Crystal & Symmetry & Case & Functional & Remark & Formation enthalpy [eV atom⁻¹] & observed \\
\hline
Au₂RhSr₈ & C2/m & - & DFT (PBEsol) & - & -0.3 & - \\
MgSeO4 & I-4 & - & MACE-MPA-0 (machine-learned potential) & - & -1.5 & MgSeO4 (phase not stated): formation enthalpy = -1.673 eV/atom (298 K) \\
V₃Ti₅O₁₆ & P1 & - & WC & doubtful: it includes the strain energy of another functional's geometry & -2.9 & - \\
ReWTaS₆ & Cm & 2D form, 1 monolayer & rVV10 & - & -0.8 & - \\
MnZrGe₂ & P4/nmm & - & DFT (PBEsol) & - & -0.6 & - \\
GaAl₅In₂Te₄S₄ & Cm & - & DFT-LDA & doubtful: it includes the strain energy of another functional's geometry & -0.5 & - \\
RhNb₂S₆ & C2/m & - & rVV10 & - & -0.9 & - \\
Al4Te3S & Pm-3m & - & DFT (PBEsol) & - & -0.2 & - \\
Nb₂LaKO₆ & I4̄2m & - & DFT (PBEsol) & - & -2.8 & - \\
Sn₆CuAu₇Pd₂ & Pm & - & hybrid DFT (HSE06) & - & -0.2 & - \\
Cs2SrPb2Se4 & C2/m & - & DFT (r2SCAN) & - & -1.3 & - \\
Ti2Si & P-62m & - & GAM & doubtful: it includes the strain energy of another functional's geometry & -0.8 & - \\
AuIrSr₄ & P4/mmm & - & DFT-LDA & doubtful: it includes the strain energy of another functional's geometry & -0.3 & - \\
BeNaP & P4/nmm & - & DFT (PBEsol) & - & -0.5 & - \\
L12 Cu₃Au & Pm3̄m & - & r²SCAN+SOC & doubtful: it includes the strain energy of another functional's geometry & -0.1 & formation enthalpy = -29 kJ/mol (320 K) \\
TiRu₃CoRh₃ & Pmm2 & - & DFT (r2SCAN) & doubtful: it includes the strain energy of another functional's geometry & -0.1 & - \\
Pt₃TeS₅ & Cm & - & LAK & doubtful: it includes the strain energy of another functional's geometry & -0.4 & - \\
AuPdCa₂ & P2₁/m & - & DFT (PBEsol) & - & -0.7 & - \\
InGa6P7 & R3 & - & vdW-DF2 & doubtful: it includes the strain energy of another functional's geometry & -0.3 & - \\
PbO & P6₃mc & 2D form, 1 monolayer & hybrid DFT (HSE06) & doubtful: it includes the strain energy of another functional's geometry & -1.0 & - \\
CdBi2S4 & C2/m & - & DFT (PBEsol) & - & -0.5 & - \\
ZrRh2 & Pnma & - & r²SCAN-L & doubtful: it includes the strain energy of another functional's geometry & -0.7 & - \\
Au₅Hf & Cmmm & - & OFR2 & doubtful: it includes the strain energy of another functional's geometry & -0.3 & - \\
VRu2Si & P42/mmc & - & MACE-MPA-0 (machine-learned potential) & - & -0.5 & - \\
TaVMoC2 & R3m & - & optB88-vdW & doubtful: it includes the strain energy of another functional's geometry & -0.5 & - \\
Ti4N & Pm-3m & - & DFT (PBEsol) & - & -0.8 & - \\
Al₅WTi₆ & Cmmm & - & DFT (r2SCAN) & - & -0.4 & - \\
Zn₄Au₄ScYSr₂ & C2/m & - & SOGGA11 & - & -0.6 & - \\
CuTi₆Se₂ & P6̄2m & - & SG4 & - & -0.6 & - \\
Pt2Ga2Al & P-3m1 & - & rev-vdW-DF2 & doubtful: it includes the strain energy of another functional's geometry & -0.7 & - \\
AgCaSb & Pnma & - & r²SCAN+D3(BJ)-ATM & - & -0.8 & - \\
Al₂AgAu₂La & P3̄m1 & - & DFT (PBEsol) & - & -0.6 & - \\